Simulation summary

Q: What does rev-vdW-DF2 give for SnMoTe4 (P3m1, No. 156) (at p = 4 GPa)?
A: The lattice constant a is 3.578 Å, the lattice constant c is 13.88 Å, the density is 7.827 g/cm³, the mean distance to the nearest neighbour is 2.879 Å and the mean distance from the Te site to its 3 nearest neighbours is 2.881 Å.

Task: estimate the PBE+D3(BJ) result for antimony(III) selenide (Sb2Se3) (Pnma, No. 62).
Answer: lattice constant a 11.68 Å, lattice constant b 3.989 Å, lattice constant c 11.31 Å, density 6.056 g/cm³, mean distance to the nearest neighbour 2.692 Å and shortest distance from Se to its first shell of neighbours 2.641 Å
As measured, it has a = 11.68, b = 3.98, c = 11.58 Å (diffraction, on the paper's own axes) and a density of 5.81 g/cm³ (300 K).

Q: What does DFT-PBE give for a sheet of SnPtSe4 (-1.2% uniaxial strain in its plane, at right angles to a shortest lattice vector)?
A: The lattice constant a is 3.824 Å, the lattice constant b is 6.510 Å, the mean distance to the nearest neighbour is 2.566 Å, the height between the outermost atoms is 3.039 Å, the shortest distance from Pt to its first shell of neighbours is 2.536 Å and the longest distance from Pt to its first shell of neighbours is 2.541 Å.

Q: What does DFT (LDA) give for rubidium lead trifluoride (RbPbF3) (Pm-3m, No. 221) (at p = 2 GPa)?
A: The lattice constant a is 4.635 Å, the density is 5.831 g/cm³, the mean distance to the nearest neighbour is 2.509 Å and the mean distance from the F site to its 2 nearest neighbours is 2.317 Å.

Q: What does DFT (LDA) give for BaPbZr2O6 (P4/mmm, No. 123) (-4.5% strain applied along the [110] axis)?
A: The lattice constant a is 4.091 Å, the lattice constant c is 8.331 Å, the density is 7.437 g/cm³, the mean distance to the nearest neighbour is 2.203 Å, the shortest distance from Zr to its first shell of neighbours is 2.045 Å and the longest distance from Zr to its first shell of neighbours is 2.104 Å.

Q: What does DFT-PBE give for MgSnO2 (Imma, No. 74)?
A: The lattice constant a is 5.555 Å, the lattice constant b is 5.594 Å, the lattice constant c is 9.296 Å, the density is 4.024 g/cm³ and the mean distance to the nearest neighbour is 2.065 Å.

Q: What does DFT-PBE give for Ni2GeSi (Pmn21) (-1.2% uniaxial strain along [100])?
A: The lattice constant a is 3.361 Å, the lattice constant b is 5.365 Å, the lattice constant c is 5.746 Å, the density is 6.991 g/cm³, the mean distance to the nearest neighbour is 2.323 Å and the shortest distance from Ni to its first shell of neighbours is 2.279 Å.

Task: estimate the DFT-PBE result for Sb4GaVO10 (Cm, No. 8) (biaxial ε∥ = -1.6%, (001) plane).
Answer: lattice constant a 5.337 Å, lattice constant b 16.14 Å, lattice constant c 5.579 Å, density 5.303 g/cm³, mean distance to the nearest neighbour 1.901 Å and shortest distance from V to its first shell of neighbours 1.720 Å

Q: What does PBE+U give for Rb2MnNiF6 (R3m, No. 160)?
A: The lattice constant a is 6.094 Å and the lattice constant c is 30.15 Å.

Task: estimate the r2SCAN+D3(BJ) result for NbW3S7Se (P3m1, No. 156).
Answer: lattice constant a 3.223 Å, lattice constant c 24.78 Å, density 7.058 g/cm³, mean distance to the nearest neighbour 2.431 Å, shortest distance from S to its first shell of neighbours 2.407 Å and longest distance from S to its first shell of neighbours 2.446 Å

Q: What does DFT-PBEsol give for HfZr3O8 (Cmmm, No. 65) (at p = 2 GPa)?
A: The lattice constant a is 7.131 Å, the lattice constant b is 10.09 Å, the lattice constant c is 3.566 Å, the density is 7.513 g/cm³, the mean distance to the nearest neighbour is 2.176 Å and the shortest distance from Zr to its first shell of neighbours is 2.182 Å.

Task: estimate the DFT-PBEsol result for TaGaP (P-62m, No. 189).
Answer: lattice constant a 6.908 Å, lattice constant c 3.342 Å, density 10.16 g/cm³ and mean distance to the nearest neighbour 2.583 Å

Task: estimate the DFT-r2SCAN result for Sc3Co2Ge3 (Cmcm, No. 63) (biaxial ε∥ = -1%, (001) plane).
Answer: lattice constant a 3.969 Å, lattice constant b 9.752 Å, lattice constant c 13.33 Å, density 6.057 g/cm³, mean distance to the nearest neighbour 2.501 Å and shortest distance from Ge to its first shell of neighbours 2.295 Å
Experimentally, Sc3Co2Ge3 (Cmcm) has a = 4.078, b = 9.93, c = 13.243 Å (diffraction, on the paper's own axes).

Q: What does DFT-PBE give for Li2Mn3B2 (Pbam, No. 55)?
A: The lattice constant a is 5.556 Å, the lattice constant b is 8.984 Å and the lattice constant c is 2.838 Å.

Task: estimate the DFT-PBEsol result for Li3Ni3TeO8 (R-3m, No. 166) (biaxial ε∥ = -1.6%, (0001) plane).
Answer: lattice constant a 5.818 Å, lattice constant c 14.67 Å, density 5.240 g/cm³, mean distance to the nearest neighbour 1.979 Å, shortest distance from Ni to its first shell of neighbours 1.957 Å and longest distance from Ni to its first shell of neighbours 2.056 Å

Q: What does DFT-PBEsol give for TaMoCo6 (P4/mmm, No. 123) (at p = 2.5 GPa)?
A: The lattice constant a is 5.038 Å, the lattice constant c is 3.559 Å, the density is 11.59 g/cm³, the mean distance to the nearest neighbour is 2.489 Å, the shortest distance from Mo to its first shell of neighbours is 2.492 Å and the longest distance from Mo to its first shell of neighbours is 2.519 Å.

Q: What does DFT-PBEsol give for bismuth iron oxide (BiFeO3) (R3c, No. 161) (remark: not the ground state)?
A: The lattice constant a is 5.460 Å, the lattice constant c is 13.38 Å, the density is 9.021 g/cm³, the mean distance to the nearest neighbour is 2.030 Å and the shortest distance from Bi to another atom is 2.372 Å.
When BiFeO3 (R3c) is measured, a = 5.58, c = 13.874 Å (rhombohedral R3c, powder, XRD Rietveld) and the density is 8.37 g/cm³.

Q: What does DFT-PBEsol give for WTeMoO9 (P3m1, No. 156)?
A: The lattice constant a is 5.363 Å, the lattice constant c is 6.564 Å, the density is 5.600 g/cm³, the mean distance to the nearest neighbour is 1.892 Å, the shortest distance from W to its first shell of neighbours is 1.896 Å and the longest distance from W to its first shell of neighbours is 1.901 Å.

Task: estimate the DFT-PBE result for MoNb4C2N3 (R-3m) (at 5 GPa).
Answer: lattice constant a 3.105 Å, lattice constant c 38.23 Å, density 8.331 g/cm³, mean distance to the nearest neighbour 2.192 Å and mean distance from the Mo site to its 6 nearest neighbours 2.185 Å

Q: What does DFT-PBE give for a nanosheet of SnMoSe4 (uniaxially strained in-plane by +0.8%, normal to a shortest lattice vector)?
A: The lattice constant a is 3.432 Å, the lattice constant b is 6.742 Å, the mean distance to the nearest neighbour is 2.593 Å, the height between the outermost atoms is 3.358 Å, the shortest distance from Se to its first shell of neighbours is 2.528 Å and the longest distance from Se to its first shell of neighbours is 2.856 Å.

Task: estimate the DFT-PBE result for a sheet of BSb.
Answer: lattice constant a 3.730 Å, mean distance to the nearest neighbour 2.153 Å, height between the outermost atoms 0.000 Å, shortest distance from B to its first shell of neighbours 2.153 Å and longest distance from B to its first shell of neighbours 2.153 Å

Task: estimate the r2SCAN+rVV10 result for Mo4SSeTe6 (P3m1, No. 156).
Answer: lattice constant a 3.466 Å, lattice constant c 27.67 Å, density 7.272 g/cm³, mean distance to the nearest neighbour 2.645 Å, shortest distance from S to its first shell of neighbours 2.462 Å and longest distance from S to its first shell of neighbours 2.462 Å

Task: estimate the rev-vdW-DF2 result for PbWS3Se (P3m1, No. 156) (at p = 3 GPa).
Answer: lattice constant a 3.445 Å, lattice constant c 11.89 Å, density 7.694 g/cm³ and mean distance to the nearest neighbour 2.583 Å

Q: What does DFT-PBEsol give for CdGeAs4P2 (P-6m2, No. 187) (at p = 3 GPa)?
A: The lattice constant a is 3.559 Å, the lattice constant c is 13.18 Å, the density is 6.277 g/cm³ and the mean distance to the nearest neighbour is 2.575 Å.